Simulation summary

We ran optB88-vdW on Y₃Ir₂AgIn₃ [P6̄2m, no. 189] and found that its D(E) averaged from about 0.2 eV below to about 0.2 eV above E_F is 0.667 states/eV per atom.

When C₂₃H₁₂F₃NO₆Se₄ [P1̄, no. 2] (cell parameters taken from C₂₃H₁₂F₃NO₆S₄) is calculated with rVV10, the ⟨d_NN⟩ is 1.277 angstrom and the average nearest-neighbor distance at the 2-coordinate Se site is 1.916 angstrom.

We ran hybrid DFT (HSE06) on VIr3 [Pm-3m] (at 2 GPa) and found that its incompressibility is 378 GPa.

We ran PET-MAD-S 1.6 (machine-learned potential) on Sr₂PdH₄ [I4/mmm, no. 139] (cell parameters taken from Ca₂PdH₄) and found that its elastic stiffness coefficient c44 is 28.70 GPa, its Poisson's ratio (Hill) is 0.309, its v_L (polycrystal) is 4.648 km s⁻¹, its speed of sound (shear waves, polycrystal) is 2.442 km s⁻¹ and its Θ_D (elastic) is 351.5 K.

When Ba₃SrTa₂O₉ [P6₃/m, no. 176] is calculated with DFT (PBEsol), the computed minimum direct band gap is 4.172 eV.

We ran DFT (LDA) on MgZrCuRh [P-42m] (remark: doubtful: it includes the strain energy of another functional's geometry) and found that its formation energy is -0.38 eV/atom.

We ran rVV10 on IrCu₃ [C2/m, no. 12] (ε_biax = +2% in the (001) plane) and found that its computed band-gap energy is 0.00 eV.

When Sb2Se2Te [R-3m] (-1% uniaxial strain along [11-20]) is calculated with HSE06+D3, the computed minimum direct band gap is 0.874 eV, the strain energy per atom is 0.618 meV atom⁻¹ and the axial stress under uniaxial loading (tensile positive) is -0.663 GPa.

We ran DFT (r2SCAN) on LaAu₂InO₄ [C2/m, no. 12] and found that its formation energy is -1.75 eV/atom.

We ran PET-OMat-S (machine-learned potential) on CuHg₂AlSe₄ [I4̄2m, no. 121] and found that its elastic stiffness coefficient c44 is 27.51 GPa, its Poisson's ratio (Hill) is 0.331, its v_L (polycrystal) is 3.453 km s⁻¹, its speed of sound (shear waves, polycrystal) is 1.735 km s⁻¹ and its Θ_D (elastic) is 195.1 K.

When Mn₆Ga₂Al [C2/m, no. 12] is calculated with HSEsol, the D(E) averaged from about 0.2 eV below to about 0.2 eV above E_F is 0.294 states/eV per atom, the spin polarisation of the electronic states near the Fermi level is -27.70 % and the highest spin moment of any atom is 3.939 μB.

We ran DFT (LDA) on NaAg2InCl6 [R3] and found that its average electron effective mass is 0.37 m_0.

We ran DFT (r2SCAN) on ordered Ir₂Mg₀.₅Zn₀.₅Ti [I4/mmm, no. 139] and found that its D(E) averaged from about 0.2 eV below to about 0.2 eV above E_F is 0.117 states/eV per atom.

When In₂AlAs₂Sb [P3̄m1, no. 164] is calculated with TASK, the D(E) averaged from about 0.2 eV below to about 0.2 eV above E_F is 0.366 states/eV per atom.

We ran r²SCAN+D3(BJ) on GaBr₂I [C2/m, no. 12] (at 4 gigapascals) (remark: doubtful) and found that its directional harmonic mean hole mass ⟨1/m_h*⟩⁻¹ is 1.282 m_0.

When C10H14MgN4O8 [P-1] (at 2 GPa) is calculated with HSE06+D3, the cell volume per atom is 8.5 Å3/atom. Experiment gives C10H14MgN4O8 (P-1) at ambient pressure a volume of 9.69 Å³/atom (293 K, diffraction).

We ran HSE06+BSE on rock-salt burnt lime (uniaxial strain ∥ [110]: -1.2%) and found that its binding energy of the lowest Q = 0 exciton is 0.472 eV, its spectral position of the lowest-energy bright exciton is 5.171 eV and its index of refraction at 589 nm (excitons included) is 2.018. When unstrained CaO (lime, Fm-3m) is measured, the refractive index is 1.838 (at 589 nm).

We ran r²SCAN+rVV10 on YTeS [Cm] (on the lattice of YSeS) and found that its computed minimum direct band gap is 1.620 eV.

When NbPt₅Zn₂ [I4/mmm, no. 139] is calculated with DFT (r2SCAN), the D(E) averaged from about 0.2 eV below to about 0.2 eV above E_F is 0.369 states/eV per atom.

We ran DFT (r2SCAN) on Li3AgH4Se4 [P2] and found that its directional harmonic mean hole mass ⟨1/m_h*⟩⁻¹ is 0.758 m_0.

We ran DFT (PBEsol) on Sc₂Sb [P4/nmm, no. 129] and found that its cell volume per atom is 22.5 Å3/atom. Measurements on Sc2Sb (P4/nmm) find a volume of 23.09 Å³/atom (293 K, diffraction).

When Sn₂HgBi₂ [I4/mmm, no. 139] is calculated with PET-OMat-S (machine-learned potential), the cell volume per atom is 36.4 Å3/atom.

We ran r²SCAN+D3(BJ) on SiH₄ (silicon tetrahydride) [C2/c, no. 15] (remark: doubtful: two programs disagree under rev-vdW-DF2) and found that its cell volume per atom is 12.1 Å3/atom.

We ran DFT (PBEsol) on SrVF₆ [C2/m, no. 12] (cell parameters taken from SrMoF₆) and found that its net magnetization is 0.12 Bohr magnetons per atom.

When MgZrCo2 [Fm-3m] is calculated with hybrid DFT (HSE06), the D(E) averaged from about 0.2 eV below to about 0.2 eV above E_F is 0.080 states/eV per atom.

When Ge₅SnS₅Se [P3m1, no. 156] (ε_biax = -4.5% in the (101̄0) plane) is calculated with DFT (PBEsol), the cell parameter along the c axis is 18.47 angstrom.

We ran SevenNet-l3i5 (machine-learned potential) on Fe₇Cu [Fm3̄m, no. 225] and found that its lowest zone-center optical phonon frequency (negative if imaginary) is 101.2 cm^-1.

We ran hybrid DFT (HSE06) on ordered In₀.₈Ga₀.₂P [I4̄, no. 82] and found that its computed band-gap energy is 1.61 eV. Experimentally, In0.8Ga0.2P (alloy, F-43m) has a band gap of 1.54 eV (single crystal, 300 K, direct, absorption).

We ran hybrid DFT (HSE06) on CaReF₆ [R3̄, no. 148] (uniaxial strain ∥ [0001]: -2.4%) and found that its imaginary refractive index (589 nm) is 0.000.

When C₄H₁₂Cl₂CoN₂₀ [P4nc, no. 104] is calculated with PET-OMat-S (machine-learned potential), the cell volume per atom is 10.5 Å3/atom. Experiment gives it a volume of 10.23 Å³/atom (153 K, diffraction).

When ordered SrTe₀.₂₅Se₀.₇₅ [P4/mmm, no. 123] is calculated with hybrid DFT (HSE06), the computed minimum direct band gap is 2.750 eV.

When NbMn₄Co [F4̄3m, no. 216] is calculated with PET-OMat-S (machine-learned potential), the v_L (polycrystal) is 6.138 km s⁻¹, the speed of sound (shear waves, polycrystal) is 2.988 km s⁻¹ and the Θ_D (elastic) is 435.3 K.